Calculated properties

Q: What does evGW0 give for orthorhombic CsPbBr3 (Pnma) (on the r2SCAN+rVV10 structure)?
A: The theoretical minimum direct energy gap is 3.84 eV.

Q: What does B3LYP give for NaSmP2S6 (P21/c) (remark: 4f levels left out)?
A: The theoretical band-gap energy is 4.03 eV.

Q: What does LDA give for Ca2ZnSi2O7 (P-421m)?
A: The static relative permittivity is 11.0.
Experimentally, it has a static permittivity of 11 (polycrystal, microwave measurement).

Task: estimate the vdW-DF-cx result for Ni3Si (Pm-3m).
Answer: E_form -0.49 eV per atom
Experiment gives it a formation enthalpy of -149.1 kJ/mol, or -0.3863 eV/atom (298 K).

Task: estimate the revTPSS result for monoclinic TlGaSe2 (C2/c).
Answer: E_form -0.57 eV per atom

Q: What does PBEsol give for chromium(III) oxide chloride (No. 59)?
A: The m_spin(Cr) is 2.31 μB.

Task: estimate the MS2 result for Y5Sn3 (No. 193).
Answer: magnetic moment per atom 0.00 Bohr magnetons per atom

Task: estimate the optB86b-vdW result for rock-salt BaS (Fm-3m).
Answer: E_form -2.25 eV per atom
When it is measured, the formation enthalpy is -111.2 kcal/mol (291 K).

Task: estimate the r2SCAN+D3 result for strontium diazide (No. 70).
Answer: atomic volume 14.7 Å3/atom

Task: estimate the revPBE result for PdCrO2 (No. 166).
Answer: E_form -1.26 eV per atom

Task: estimate the PBE0 result for alpha′-gallium sesquisulfide (No. 9) (remark: the highest of several in any direction).
Answer: LO phonon frequency at Γ 439 cm-1
When Ga2S3 (γ, F-43m) is measured, the zone-centre LO phonon is 10.8 THz (298 K, infrared reflectivity).

Task: estimate the LAK result for CsDyZnTe3 (Cmcm).
Answer: E_form -1.24 eV per atom

Q: What does optB88-vdW give for dithorium trisulfide (No. 62)?
A: The atomic volume is 23.5 Å3/atom.
In the lab, it shows a volume of 23.61 Å³/atom (diffraction).

Task: estimate the vdW-DF2, Reuss's bound, as under hydrostatic pressure result for spherocobaltite (cobalt(II) carbonate).
Answer: B0 107 GPa
Experimentally, CoCO3 (R-3c) has a bulk modulus of 125 GPa.

Task: estimate the r²SCAN result for kesterite-type CZGS.
Answer: atomic volume 18.6 Å3/atom

Q: What does r²SCAN give for CsYTe3O8 (No. 148)?
A: The atomic volume is 17.4 Å3/atom.
Experimentally, it has a volume of 17.48 Å³/atom (298 K, diffraction).

Q: What does BLYP give for hexagonal vanadium diboride?
A: The magnetic moment per atom is 0.00 Bohr magnetons per atom.

Q: What does RPBE give for half-Heusler titanium nickel stannide?
A: The modulus of elasticity in shear (isotropic) is 64.7 GPa, the polycrystalline elastic modulus E is 164 GPa, the Poisson's ratio (polycrystalline average) is 0.265, the C11 is 206 GPa, the C12 is 70.8 GPa and the C13 is 70.8 GPa.
Experiment gives it a shear modulus of 67.5 GPa (half-Heusler, isotropic polycrystal, printed as c44, RUS), a Young's modulus of 171.6 GPa and a Poisson's ratio of 0.271 (half-Heusler, polycrystal, RUS).

Q: What does HSE06+D3 give for LaVI5O16 (No. 14)?
A: The a-axis length is 7.390 Å, the b-axis length is 17.899 Å, the unit-cell parameter c is 12.490 Å and the β is 124.19 deg.

Q: What does revPBE give for Os (P63/mmc)?
A: The atomic volume is 14.4 Å3/atom.
In experiments on it, the volume is 13.99 Å³/atom (diffraction).

Q: What does r2SCAN with independent particles and HSE06's gap give for alpha-gallium(III) nitride (r2SCAN-optimized structure)?
A: The ε∞ is 4.94.
Experiment gives it an electronic permittivity of 5.35.

Q: What does B3LYP give for scheelite-type SrMoO4 (I41/a) (remark: the highest polar mode's)?
A: The zone-centre transverse optical phonon frequency is 810 cm-1.

Q: What does vdW-DF2 give for GdRh2Si2 (No. 139)?
A: The a-axis length is 4.186 Å and the unit-cell parameter c is 10.199 Å.
Measurements on it find a = 4.042, c = 9.986 Å (ThCr2Si2-type tetragonal, powder X-ray diffraction).

Task: estimate the vdW-DF3-opt2 result for bismuth telluride chloride (No. 186).
Answer: a-axis length 4.262 Å and unit-cell parameter c 12.480 Å
As measured, BiTeCl (P63mc) has a = 4.245, c = 12.399 Å (hexagonal layered low-pressure phase, single crystal, single-crystal XRD).

Q: What does BLYP give for LuCd4O(BO3)3 (Cm)?
A: The a-axis length is 8.095 Å, the b-axis length is 16.118 Å, the unit-cell parameter c is 3.530 Å and the β is 100.36 deg.

Task: estimate the HSE06 result for rock-salt LiBr (Fm-3m).
Answer: highest vibrational frequency at Γ including longitudinal-transverse optical splitting 331 cm-1 and LO phonon frequency at Γ 331 cm-1
When it is measured, the zone-centre LO phonon is 325 cm⁻¹ (NaCl type, infrared reflectivity oscillator fit).

Q: What does vdW-DF-cx give for akermanite dicalcium magnesium disilicate?
A: The C33 is 154 GPa, the C44 is 27.0 GPa and the C66 is 58.7 GPa.
When it is measured, the C33 is 151 GPa (295 K, piezoelectric resonance), the C44 is 30 GPa (295 K, piezoelectric resonance) and the C66 is 54 GPa (295 K, piezoelectric resonance).

Q: What does PBE+U give for rutile MnF2 (P42/mnm)?
A: The atomic volume is 13.9 Å3/atom.
As measured, MnF2 (P42/mnm) has a volume of 13.10 Å³/atom (diffraction).

Q: What does vdW-DF3-opt2 give for CoTiO3 (R-3) (remark: without LO-TO splitting)?
A: The highest-frequency Γ mode without LO–TO splitting is 646 cm-1.
Experimentally, it has a highest zone-centre phonon of 693 cm⁻¹ (ilmenite, single crystal, 300 K, polarized Raman scattering).

Task: estimate the r2SCAN+D3 result for zircon-type holmium vanadate.
Answer: C33 339 GPa, C44 51.1 GPa and C66 19.0 GPa
When it is measured, the C33 is 310.5 GPa, the C44 is 48.5 GPa and the C66 is 16.07 GPa.

Q: What does LDA give for CsCl-type RuGa?
A: The atomic volume is 13.1 Å3/atom.
Measurements on it find a volume of 13.64 Å³/atom (diffraction).

Task: estimate the vdW-DF2 result for yttrium nickel borocarbide (No. 139).
Answer: B0 155 GPa
Measurements on it find a bulk modulus of 180 GPa (body-centred tetragonal borocarbide, single crystal, resonant ultrasound spectroscopy).